First-principles data

At the PBE+D3(BJ) level, arsenic triselenide (C2/m, no. 12) (+2% uniaxial strain along [001]) shows an energy relative to the unstrained cell of 1.310 meV/atom and a uniaxial stress, positive in tension of 0.955 GPa.
According to PBE+D3(BJ), WMo₃S₄Se₄ (P3m1, no. 156) (+3.6% shear strain between [11-20] and [1-100]) has an energy relative to the unstrained cell of 6.211 meV/atom and a shear stress of 2.990 GPa.
According to PBEsol, AuBiSe₂ (P3m1, no. 156) has a density of states within about 0.2 eV of the Fermi level of 0.259 states/eV per atom and a mean Fermi velocity of 4.456 10⁵ m/s.
In the lab, CaPtGa (Pnma) shows a volume of 20.14 Å³/atom (diffraction). At the r2SCAN level, CaPtGa (Pnma) shows a volume of 20 Å³ per atom.
At the PBEsol level, Zn7S6Se (Imm2) (-1.5% biaxial strain in the (001) plane) shows a hole mass (harmonic mean over directions) of 0.394 m_e, an energy relative to the unstrained cell of 2.762 meV/atom and a mean in-plane stress, positive in tension of -1.430 GPa.
At the PBE level, Cs₂Te₃ (Cmc2₁, no. 36) shows a computed band gap of 0.5 eV.
According to LDA, an atomically thin sheet of copper monotelluride has a work function of 4.7 eV.
Measurements on SnO (P4/nmm) find a = 3.804, c = 4.826 Å (tetragonal PbO (B10) type) and a density of 6.446 g/cm³ (tetragonal). According to r²SCAN+D3(BJ), alpha-SnO (P4/nmm) has a lattice constant a of 3.800 Å, a lattice constant c of 4.769 Å, a density of 6.496 g/cm³, a mean distance to the nearest neighbour of 2.221 Å, a shortest distance from Sn to its first shell of neighbours of 2.221 Å and a longest distance from Sn to its first shell of neighbours of 2.221 Å.
At the MACE-MPA-0 (machine-learned potential) level, ScCu2InO4 (C2/m) (+3% biaxial strain in the (010) plane) shows a volume of 14 Å³ per atom.
Measurements on In2O3 (cubic, Ia-3) find a band gap of 2.8 eV (direct). According to PBEsol, In2O3 (P-4m2) has a computed band gap of 0.0 eV.
At the PBE level, monoclinic GaAlO₃ (+3.6% biaxial strain in the (010) plane, other dimensions held) shows a lowest optical phonon at the zone centre (negative if imaginary) of 112.0 cm⁻¹.
At the r2SCAN level, PdAu2In3 (R3m) (at 2 GPa) shows a density of states within about 0.2 eV of the Fermi level of 0.373 states/eV per atom.
According to r²SCAN+D3(BJ), Ag₃CuAu₈ (C222, no. 21) (remark: doubtful) has a density of states within about 0.4 eV of the Fermi level of 0.257 states/eV per atom.
According to PBEsol, CdHgCu₄Si₂Se₈ (Pm, no. 6) has a volume of 22 Å³ per atom.
According to PET-OMat-S (machine-learned potential), GeSc₂Te₄ (I4̄m2, no. 119) (at 4 GPa) has a volume of 27 Å³ per atom.
At the PBE0@PBE level, SrHfC3N6 (R3) (+1.5% shear strain between [0001] and [1-100]) shows a computed band gap of 5.7 eV.
According to PBE+U, GdPt₂P₂ (P4/nmm, no. 129) has a largest spin moment on one atom of 6.900 μB.
According to MACE-MPA-0 (machine-learned potential), GaAl2N3 (Cm) (+1% biaxial strain in the (001) plane, other dimensions held) has an energy relative to the unstrained cell of 2.823 meV/atom and a mean in-plane stress, positive in tension of 4.003 GPa.
At the PBEsol level, BaSrRu₂O₆ (Imm2, no. 44) shows a formation energy of -1.9 eV per atom.
According to revPBE, InCuO (Aem2, no. 39) (-3% uniaxial strain along [100]) has a volume of 18 Å³ per atom.
According to r2SCAN, Hf₃TiCN₃ (P4mm, no. 99) (+2% biaxial strain in the (110) plane, other dimensions held) has a density of states within about 0.2 eV of the Fermi level of 0.312 states/eV per atom, an energy relative to the unstrained cell of 17.31 meV/atom and a mean in-plane stress, positive in tension of 11.74 GPa.
At the rigid-ion Morse (force field) level, titanium orthosilicate (P6₃mc, no. 186) (+1% biaxial strain in the (0001) plane) shows an energy relative to the unstrained cell of 2.295 meV/atom and a mean in-plane stress, positive in tension of 1.864 GPa.
According to MACE-MPA-0 (machine-learned potential), TaSbO₅ (Pm, no. 6) (remark: doubtful) has a lowest optical phonon at the zone centre (negative if imaginary) of 26.58 cm⁻¹.
At the r2SCAN level, FeTeSe (Pmn2₁, no. 31) shows a formation energy of -0.2 eV per atom.